Simulation summary

* Ga₄TeSe₂S in P3m1, no. 156, (0001) plane strained biaxially by -3.6%: PBE+D3(BJ) volume 23.8 Å³ per atom
* Ta₃C₂Si in P6₃/mmc, no. 194: DFT (PBEsol) density of states within about 0.4 eV of the Fermi level 0.439 states/eV per atom, shear modulus (Hill average) 116.8 GPa, Young's modulus (Hill average) 305.3 GPa, elastic constant C11 378.4 GPa, elastic constant C12 206.1 GPa, elastic constant C13 212.5 GPa
* nickel dibromide in R-3m, no. 166: DFT-LDA largest spin moment on one atom 1.336 μB [experiment: ordered moment = 2 μB (for Ni)]
* AlB₃N₄ in Pm, no. 6, under uniaxial strain of +1% in the [100] direction: GLLB-SC (remark: doubtful) hole mass (harmonic mean over directions) 0.986 m_e
* barium lead titanium oxide BaPbTi₂O₆ in Amm2, no. 38, under 9 GPa: GLLB-SC (remark: doubtful) hole mass (harmonic mean over directions) 0.951 m_e
* Fe-Pt-Pd compound Fe₂PtPd in Pmm2, no. 25, magnetic ordering: ferromagnetic: DFT (PBEsol) density of states within about 0.4 eV of the Fermi level 0.833 states/eV per atom, spin polarisation near the Fermi level -45.57 %, largest spin moment on one atom 2.976 μB
* platinum palladium silicide PtPdSi in Pm, no. 6: DFT (PBEsol) shortest distance from Pt to its first shell of neighbours 2.378 Å, longest distance from Pt to its first shell of neighbours 2.910 Å
* cobalt platinum silicide Co₂Pt₃Si₁₀ in I4/mmm, no. 139, (001) plane strained biaxially by +2.4%: SevenNet-l3i5 (machine-learned potential) volume 14.8 Å³ per atom